monoclinic Cs1 K1 Li2 S4 Sn2 in Cm by LDA (remark: doubtful: it includes the strain energy of another functional's geometry) -> formation energy from the elements -1.04 eV/atom
tetragonal Ag2 Au1 Te4 Ti1 Tl1 in P-42m by MACE-MPA-0 (machine-learned potential) -> single-crystal elastic constant C11 30.37 GPa, single-crystal elastic constant C12 26.48 GPa, single-crystal elastic constant C13 24.43 GPa, single-crystal elastic constant C33 33.84 GPa, single-crystal elastic constant C44 -5.77 GPa
tetragonal As1 Ba1 Ge1 Rh2 in I4mm by r2SCAN (remark: without LO-TO splitting) -> top zone-centre optical mode 260 cm-1
orthorhombic Ba1 S3 Sr2 in Immm by HSEsol -> frequency of the lowest Γ-point optical mode (negative values denote imaginary frequencies) 87.88 cm-1
rhombohedral As1 In5 N1 P3 in R3m by MACE-MPA-0 (machine-learned potential) -> formation energy from the elements -0.08 eV/atom
tetragonal Be2 Mg1 S4 Zn1 in P-42m, (001) plane strained biaxially by -1% by HSE06 (remark: without LO-TO splitting) -> top zone-centre optical mode 576 cm-1
trigonal Hf2 N4 Ti3 in P-3m1 by r2SCAN -> electronic DOS in a window of about ±0.2 eV centered on the Fermi energy 0.420 states/eV per atom
tetragonal In1 Pt2 Sc1 in I-4m2 by HSE06 -> formation energy from the elements -1.04 eV/atom
orthorhombic Cd1 Hg2 S2 Se1 in Cmc21 by r2SCAN (remark: doubtful: the gap is so narrow that the bands may be inverted) -> directionally averaged hole effective mass (harmonic mean) 0.121 m_e
HfTiSnO6 in P312, at 3 GPa by HISS -> calculated band gap 4.52 eV
AgBiSTe in R3m by LDA -> shear modulus (VRH average) 25.44 GPa, E_Hill 68.24 GPa, single-crystal elastic constant C11 112.9 GPa, single-crystal elastic constant C12 53.52 GPa, single-crystal elastic constant C13 56.99 GPa, single-crystal elastic constant C33 88.54 GPa
tetragonal At2 Cd1 in I-42d by PBEsol -> bulk modulus B0 9 GPa
cubic Ca3 O1 Zn1 in Pm-3m by MACE-MPA-0 (machine-learned potential) -> V/N 22.8 Å³ per atom
Ag2InGaO4 in R-3m, 1 + 1 superlattice by PET-OMAD-S+D3(BJ) (machine-learned potential) -> single-crystal elastic constant C44 8.60 GPa, ν (Hill average) 0.392
triclinic C6 Si5 Sn1 in P1 by r2SCAN -> directionally averaged hole effective mass (harmonic mean) 0.434 m_e, shear modulus (VRH average) 147.9 GPa, E_Hill 351.6 GPa, ω_max(Γ) of the simulation cell 907.5 cm-1, alloy formation enthalpy from the Imm2 parent compounds SiC and SnC 63.98 meV atom⁻¹, ν (Hill average) 0.189
rhombohedral ordered Ba0.5Ca0.5F in R-3m by r2SCAN -> frequency of the lowest Γ-point optical mode (negative values denote imaginary frequencies) 108.8 cm-1
monoclinic Ca1 Cl2 N2 in C2/m by rVV10 (remark: doubtful: two programs disagree under rVV10) -> conduction-band effective mass 1.77 m_e
rhombohedral Pb3 S1 Sn1 Te3 in R3m by PET-MAD-S 1.6 (machine-learned potential) -> bulk modulus B0 42 GPa
hexagonal C3 Ta1 Ti1 W1 in P-6 by PET-OMat-S (machine-learned potential) -> frequency of the lowest Γ-point optical mode (negative values denote imaginary frequencies) 109.7 cm-1
ZrN in P-62m, -1.2% biaxial strain in the (0001) plane by HSE06 -> V/N 12.8 Å³ per atom [lab value: unstrained ZrN (Fm-3m): volume 11.99 Å³/atom (diffraction)]
LiZrNO in Pmmn by TPSSh -> calculated smallest valence-to-conduction band gap at the same k-point 2.580 eV
Ta6RuCo in Pm-3 by PBEsol -> intrinsic resistivity at 300 K 31.3 uOhm cm
rhombohedral Ag1 Au1 Cl6 in R-3, (0001) plane strained biaxially by -1% by HSE06 (remark: without LO-TO splitting) -> top zone-centre optical mode 330 cm-1
monoclinic K1 Na2 S1 Sb1 Se3 in Cm by PBEsol -> V/N 26.9 Å³ per atom